Computed values

PBEsol predicts that Li3Al in I4/mmm (remark: without LO-TO splitting) has a highest zone-center phonon of 396 cm-1.
MACE-MPA-0 (machine-learned potential) gives sulvanite NbCu₃S₄ in P4̄3m (remark: without LO-TO splitting) a highest zone-center phonon of 408 cm-1. In experiments on it, the highest zone-centre phonon is 440 cm⁻¹ (infrared reflectivity).